Calculated properties

1. Rh<sub>2</sub>CoNiAl<sub>4</sub> [P4/mmm, #123]: r2SCAN formation energy per atom -0.88 eV atom⁻¹
2. Sn<sub>3</sub>S<sub>2</sub>Se<sub>2</sub>Te<sub>2</sub> [P3m1, #156]: rev-vdW-DF2 cell volume per atom 27.0 A^3/atom
3. LuOH [F-43m]: PBEsol elastic tensor component C<sub>44</sub> 75.46 GPa, isotropic Poisson ratio (VRH) 0.260, longitudinal wave velocity of the polycrystalline aggregate 5.166 km/s, polycrystalline transverse sound velocity 2.941 km/s, elastic Debye temperature θ<sub>D</sub> 434.8 K
4. La<sub>2</sub>IrRu<sub>2</sub>Ni [C2/m, #12]: MACE-MPA-0 (machine-learned potential) cell volume per atom 18.5 A^3/atom
5. URuGa<sub>5</sub> [P4/mmm, #123], uniaxial strain ∥ [001]: +2.4%: r2SCAN total magnetic moment per atom 0.00 μ_B/atom
6. CoPd2Zn [P4mm]: LDA cell volume per atom 12.7 A^3/atom
7. BaTa<sub>2</sub>S<sub>6</sub> [C2/m, #12]: PBEsol electron effective mass 0.80 m_0
8. Cu<sub>2</sub>MnGaSe<sub>4</sub> [I-42m, #121]: r2SCAN total magnetic moment per atom 0.50 μ_B/atom
9. Sn<sub>7</sub>Si<sub>2</sub>C<sub>3</sub> [Cm, #8]: PBEsol cell volume per atom 22.0 A^3/atom
10. NiAs-type NbS [P63/mmc], started as NiAs type: MS-PBEl cell volume per atom 15.5 A^3/atom [experiment: volume = 15.42 Å³/atom (diffraction)]
11. Y3Ni3Zn2N2 [R-3m]: r2SCAN cell volume per atom 15.7 A^3/atom
12. SrMnPb [P4/nmm]: PBEsol+DMFT (remark: not the ground state) computed E<sub>g</sub> 0.00 eV
13. YCuSTe [P2<sub>1</sub>/c, #14]: r2SCAN cell volume per atom 21.7 A^3/atom
14. Li<sub>2</sub>MoO<sub>4</sub> [Fd-3m, #227]: r2SCAN computed lowest direct bandgap 4.355 eV
15. Co<sub>3</sub>Pt<sub>2</sub>Cu [C2/m, #12]: SCAN+rVV10 total magnetic moment per atom 1.05 μ_B/atom
16. Lu<sub>4</sub>SbSe<sub>3</sub> [I4/mmm, #139]: r2SCAN+SOC cell volume per atom 23.6 A^3/atom
17. KNaMnH<sub>6</sub> [I-4m2, #119]: HSE06+SOC total magnetic moment per atom 0.33 μ_B/atom
18. LaZr [Pm-3m]: AM05 (remark: doubtful) electronic DOS in a window of about ±0.2 eV centered on the Fermi energy 1.434 states/eV per atom, average Fermi velocity 3.185 10⁵ m/s
19. RuSi [Pmmn]: PBEsol electronic DOS in a window of about ±0.2 eV centered on the Fermi energy 0.507 states/eV per atom, average Fermi velocity 3.741 10⁵ m/s
20. B-Ta<sub>2</sub>O<sub>5</sub>, uniaxial strain ∥ [100]: -4.5%: r2SCAN electron effective mass 1.29 m_0
21. Ti<sub>4</sub>CoGa<sub>3</sub> [P4/mmm, #123]: HSE12 cell volume per atom 14.8 A^3/atom
22. ZrTi<sub>6</sub>C<sub>2</sub>N<sub>5</sub> [Cm, #8], uniaxial strain ∥ [010]: -3%: GFN1-xTB (tight binding) strain energy per atom 9.264 meV atom⁻¹, σ<sub>uniaxial</sub> (tensile > 0) -11.37 GPa
23. w-AlN, [11-20], [1-100] shear strain component = +1.12%: CHGNet 0.3.0 (machine-learned potential) strain energy per atom 0.306 meV atom⁻¹, shear stress component 0.723 GPa
24. URuGa [P-62m]: PBEsol electronic DOS in a window of about ±0.2 eV centered on the Fermi energy 1.812 states/eV per atom, near-E<sub>F</sub> spin polarization 50.90 %, largest local spin magnetic moment μ<sub>spin</sub> 1.282 μ_B